[r2SCAN] Fe3Ir8Ge (P-62m): shear modulus = 125 GPa, Young's modulus = 327 GPa
[r2SCAN] tetragonal Ba2YCu3O6: volume = 14.7 Å³ per atom [lab value: volume = 14.75 Å³/atom (diffraction)]